Simulation summary

We ran LDA on Sc2InN3 [I4/mmm] (remark: doubtful) and found that its electron band mass is 0.26 m₀.
We ran HSE06 on cubic cesium silver bismuth bromide and found that its calculated E_g is 2.1 eV. When Cs2AgBiBr6 (Fm-3m) is measured, the band gap is 1.87 eV (cubic double perovskite, 300 K, optical absorption).
We ran GGA-PBEsol on MoPt2-type VPt2 [Immm] and found that its calculated E_g is 0.0 eV.
We ran PET-OMAD-S (machine-learned potential) on niobium phosphide [I41md] and found that its G_Hill is 92.13 GPa, its Hill Young's modulus E_H is 235.4 GPa, its second-order elastic constant C11 is 288.3 GPa, its second-order elastic constant C12 is 153.3 GPa, its second-order elastic constant C13 is 121.0 GPa and its second-order elastic constant C33 is 237.2 GPa. When it is measured, the C11 is 350 GPa (tetragonal non-centrosymmetric, single crystal, 77 K, ultrasound pulse-echo) and the C33 is 280 GPa (tetragonal, 1.8 K, ultrasound pulse-echo with density).